Calculated properties

formula	space group	system	method	remark	result	expt.
Cr3Cu2S8Ta	R-3m	-	WC	not the ground state	N(E) within ~0.4 eV of E_F 0.293 states/eV per atom; degree of spin polarisation around E_F 41.21 %; largest atomic spin magnetic moment 2.762 Bohr magnetons	-
Ti3Ru2Fe	P4/mmm	-	MACE-MPA-0 (machine-learned potential)	-	second-order elastic constant C44 78.82 GPa; Poisson's ratio (Voigt–Reuss–Hill average) 0.282; polycrystalline longitudinal sound velocity 6.530 km s⁻¹; shear sound speed (polycrystalline) 3.597 km s⁻¹; θ_D from the mean sound velocity 494.2 K	-
CrIr9V2	P4/mmm	-	r²SCAN	-	atomic volume 13.8 Å^3/atom	-
CrO2Zn	R-3m	-	PBEsol	-	net spin moment 0.62 μ_B/atom	-
Cd3In	Pm-3m	+2.4% biaxial strain in the (001) plane, other dimensions held	r²SCAN	-	N(E) within ~0.2 eV of E_F 0.347 states/eV per atom; average electron speed at the Fermi level 14.22 10⁵ m/s; strain-induced change in total energy 6.859 meV atom⁻¹; average in-plane normal stress (+ tensile, − compressive) 2.430 GPa	-
CoCu4Sn7	Cmm2	-	PBEsol	-	ΔE_f 0.07 eV/atom	-
silicon(IV) oxide	I4/m	-	HSE06+BSE	-	E_b^exc of the direct-exciton ground state 0.833 eV; real part of the complex refractive index at 589 nm with excitonic effects 1.677	SiO2 (cristobalite): refractive index 1.487 (at 589 nm); SiO2 (α-quartz, P3121): exciton binding energy 0.6 eV (single crystal, approximate, absorption edge minus first exciton peak)
IrNi3Si5Ta3	R3m	-	MACE-MPA-0 (machine-learned potential)	-	Voigt–Reuss–Hill shear modulus 30.41 GPa; isotropic Young's modulus in the Voigt–Reuss–Hill (VRH) scheme 86.10 GPa; second-order elastic constant C11 203.8 GPa; second-order elastic constant C12 132.5 GPa; second-order elastic constant C13 158.6 GPa; second-order elastic constant C33 250.4 GPa	-
vanadium(IV) oxide	Cmcm	ε_biax = +0.75% in the (001) plane	r²SCAN	doubtful: the run may have ended in a false, metastable or unconverged electronic or spin state	atomic volume 12.0 Å^3/atom	unstrained VO2 (P21/c): volume 9.79 Å³/atom (diffraction)
Ca2N2Ni	I4/mmm	[001]–[110] shear strain: +3.6%	HSEsol	-	largest atomic spin magnetic moment 1.234 Bohr magnetons	-
Ba2CuFeO3S	P4/nmm	-3.6% biaxial strain in the (100) plane	LDA	-	net spin moment 0.55 μ_B/atom	-
CoGaLaSi	Cmcm	in the unit cell of LaPtGaSi	PBEsol	-	N(E) within ~0.2 eV of E_F 0.927 states/eV per atom	-